DFT results

| Formula | Symmetry | System | Functional | Remark | Result | experimental value |
|---|---|---|---|---|---|---|
| orthorhombic TiV$_2$NbO$_8$ | Cmmm, No. 65 | - | r²SCAN | - | mean density of states in a window of roughly ±0.4 eV centred on E$_F$ 0.295 states/eV per atom; DOS spin polarization near E$_F$ 98.97 % | - |
| trigonal MgZnO$_2$ | P3m1, No. 156 | at 1.5 GPa | PBEsol | - | calculated minimum direct band gap 1.720 eV | MgZnO2 (alloy, P63mc): band gap = 4.5 eV (film) |
| rutile TiO2 | P42/mnm | +1% biaxial strain in the (001) plane | GW (G₀W₀@PBE) | - | calculated minimum direct band gap 3.288 eV | unstrained TiO2 (rutile, P42/mnm): smallest direct gap = 3.2 eV |
| BaPbZr2O6 | Amm2 | - | r²SCAN | doubtful: it includes the strain energy of another functional's geometry | formation energy -3.18 eV atom⁻¹ | - |
| A15 Mo$_3$Os | Pm-3n, No. 223 | - | PBEsol | - | V/N 15.1 A^3/atom | volume = 15.34 Å³/atom (diffraction) |
| trigonal PbZnSSe | P3m1, No. 156 | on the lattice of PbCdSSe | HSE06@PBE | - | calculated minimum direct band gap 2.397 eV | - |
| monoclinic HfTi$_7$N$_8$ | P2/m, No. 10 | -1% biaxial strain in the (100) plane | GFN1-xTB (tight binding) | - | V/N 9.1 A^3/atom | - |
| monoclinic Hf$_3$TiS$_8$ | P2/m, No. 10 | - | PBE+D3(BJ) | - | hole effective mass m$_h$* harmonically averaged over directions 0.581 m_0 | - |
| monoclinic NbTi$_3$O$_8$ | C2/m, No. 12 | +1.2% uniaxial strain along [100] | revPBE | doubtful: the run may have ended in a false, metastable or unconverged electronic or spin state | max. atomic spin moment m$_s$ 0.010 Bohr magnetons | - |
| orthorhombic CrMoO$_6$ | Cmmm, No. 65 | - | PET-MAD-S 1.6 (machine-learned potential) | without LO-TO splitting | highest phonon wavenumber at q = 0 (without LO–TO splitting) 940 1/cm | - |
| monoclinic HfZrSi$_2$O$_8$ | C2/m, No. 12 | - | HSEsol | - | calculated energy gap 4.22 eV | - |
| orthorhombic Mg$_3$Ti$_2$O$_7$ | Cmc2$_1$, No. 36 | - | PBEsol | - | a-axis lattice constant 17.72 Å; length of lattice vector b 5.124 Å; cell parameter along the c axis 5.310 Å; volumetric mass density 3.866 g/cc; mean distance to the closest neighbouring atom 1.934 Å; minimum first-shell distance around Ti 1.895 Å | - |
| trigonal Ga$_2$Ge$_2$Te$_5$ | P-3m1, No. 164 | - | rVV10 | - | formation energy -0.12 eV atom⁻¹ | - |
| tetragonal K$_2$HF | P4/mmm, No. 123 | - | r²SCAN | - | total (electronic + ionic) dielectric constant 6.4 | - |
| Ti5Ge3 | P63/mcm | -2% biaxial strain in the (11-20) plane | PBEsol | - | E$_{strained}$ − E$_{unstrained}$ 12.57 meV/atom; direction-averaged in-plane stress σ$_{ip}$ (positive for tension) -5.922 GPa | - |
| Au2HgSiTe4 | I-42m | - | PBEsol | - | V/N 30.5 A^3/atom | - |